First-principles data

| Compound | Symmetry | Case | Method | Remark | Result | observed |
|---|---|---|---|---|---|---|
| RbTbZnTe3 | Cmcm | - | r²SCAN | not the ground state | maximum spin magnetic moment on a single atom 5.782 Bohr magnetons | - |
| (112̄0) rhombohedral GeLaSeY surface | R3m | film 8.4 angstroms in thickness | MS1 | - | work function Φ 3.30 eV | - |
| monoclinic Mo₆TaTi₂ | C2/m | neutral Ti-site vacancy, 27-site supercell | r²SCAN | - | electronic density of states near the Fermi level (within about 0.4 eV) 0.793 states/eV per atom | - |
| Co₃Cr | - | film, in (0001) orientation,, with a thickness of about 8 Å | PBEsol | doubtful | net magnetic moment μ 0.33 Bohr magnetons per atom | - |
| orthorhombic HfO₄Sn | Cmmm | - | HISS | - | bulk modulus 236 GPa | - |
| monoclinic S₂Se₂SnZr | C2/m | isolated sheet, 2L | rVV10 | doubtful: the cells may differ in a second way, such as a distortion that only some of them made, so their differences needn't come from the stated change | EA 6.15 eV | - |
| YAu3Ga2 | C2/m | - | mBEEF | - | theoretical band-gap energy 0.00 eV | - |
| CV2 | Pbcn | (001) surface, 7.5 Å film | PBEsol | - | γ_surf 3.58 J/m2 | - |
| BaScCuTe3 | P21/m | (001) surface, 9.2 Å film | r²SCAN | - | theoretical E_g^dir 1.007 eV | - |
| MoSeTe₃W | - | neutral Mo-on-W antisite in a sheet, supercell size: 36 atoms, reference: pure elements | PET-OMat-S (machine-learned potential) | - | ΔE_f -0.54 eV | - |
| cubic Ga₃Mg | Pm3̄m | Pb dopant on a Ga site, substitution level 1/24 | PET-OMAD-S (machine-learned potential) | - | ΔE_sub 0.41 eV | - |
| tetragonal AlH₅K₂ | P4/mmm | neutral Cu interstitial, supercell size: 32 atoms, reference: pure elements | r²SCAN+D3(BJ) | - | ΔE_f 2.35 eV | - |
| BaAgSi | Immm | neutral Si-on-Ag antisite, 24-atom cell, from the pure elements | PBEsol | - | ΔE_f -0.50 eV | - |
| orthorhombic NiTi₃ | Imm2 | Co dopant on a Ni site, substitution level 1/9 | r²SCAN | - | electronic density of states near the Fermi level (within about 0.4 eV) 1.094 states/eV per atom | - |
| orthorhombic Cd₂MgO₄Sn | Amm2 | - | DSH | - | theoretical gap between the highest occupied and lowest unoccupied levels 1.542 eV | - |
| (101) tetragonal CuMg₄Pt₅ surface | P4/mmm | film 11.6 angstroms in thickness | N12 | doubtful: it includes the strain energy of another functional's geometry | γ_surf 1.94 J/m2 | - |
| rhombohedral CuHfNS | R3̄m | - | r²SCAN+D3(BJ)-ATM | - | electron effective mass 0.80 m0 | - |
| orthorhombic PtSi | - | - | PBEsol | - | V/N 14.9 Å^3/atom | volume = 14.79 Å³/atom (diffraction) |
| tetragonal CrIrPt₂ | P4/mmm | neutral Ir-site vacancy, supercell size: 32 atoms, reference: pure elements | PBEsol | - | ΔE_f 1.36 eV | - |
| ZnTiF6 | R-3 | (11-20) surface, 13.3 Å film | HISS | doubtful: it includes the strain energy of another functional's geometry | γ_surf 0.80 J/m2 | - |
| (110) orthorhombic Ag₂AlSc₂ surface | Cmmm | film 4.2 angstroms in thickness | PBEsol | - | electronic density of states near the Fermi level (within about 0.2 eV) 0.925 states/eV per atom | - |
| tetragonal Hf₄MoPd | P4/mmm | - | PBEsol+DMFT | - | largest long-lived d-shell local moment in the paramagnetic state 0.244 Bohr magnetons; largest instantaneous d-electron local moment 1.761 Bohr magnetons; quasiparticle mass enhancement 1/Z 1.056 | - |
| BaSn2Te3 | P-1 | (010) surface, 20.9 Å film | PBEsol | - | mean nearest-neighbor separation 3.069 Å; z_max − z_min of the slab's atomic positions 19.34 Å; closest atom–atom distance 2.759 Å | - |
| AgZn2AlO4 | I-42m | Pb substituting for Al, 1 in 4 | r²SCAN+rVV10 | doubtful: the moment doesn't fit the electron count, so bands are partly filled on this k-mesh | net spin magnetic moment per cell 0.778 Bohr magnetons; maximum spin magnetic moment on a single atom 0.111 Bohr magnetons | - |
| (010) orthorhombic TaW₃ surface | Immm | film 4.5 angstroms in thickness | rMS-RPBEl | - | work function Φ 4.48 eV | - |
| orthorhombic BiCs₂Li | Cmcm | - | PBEsol | - | theoretical largest energy gap near the Fermi level 0.598 eV; theoretical gap between the highest occupied and lowest unoccupied levels 0.598 eV | - |
| CrAsSe | P213 | (001) surface, 9.0 Å film | HSE06 | - | EA 4.58 eV | - |
| double perovskite CoFeLa₂O₆ | R3̄ | - | PBEsol | - | stiffness matrix element C44 72.11 GPa; maximum spin magnetic moment on a single atom 3.458 Bohr magnetons; Poisson's ratio from the Hill-averaged bulk and shear moduli 0.355; longitudinal wave speed c_L in a polycrystal 6.149 km s⁻¹; S-wave velocity of the polycrystalline material 2.916 km s⁻¹; Debye temperature from elastic constants 437.2 K | - |
| rhombohedral As₄GaIn₆P₃ | R3m | - | PBEsol | - | theoretical gap between the highest occupied and lowest unoccupied levels 0.000 eV | - |
| hexagonal Hg₃Y | P6₃/mmc | Au dopant on a Hg site, substitution level 1/18 | HSE06 | - | electronic density of states near the Fermi level (within about 0.4 eV) 0.431 states/eV per atom | - |
| (100) monoclinic GdKO₃Pd surface | C2/m | film 12.5 angstroms in thickness | HSE06 | - | ionization potential 4.29 eV | - |
| tetragonal AgIn₂MnTe₄ | I4̄2m | - | PBEsol+DMFT | - | largest long-lived d-shell local moment in the paramagnetic state 3.931 Bohr magnetons; largest instantaneous d-electron local moment 3.996 Bohr magnetons | - |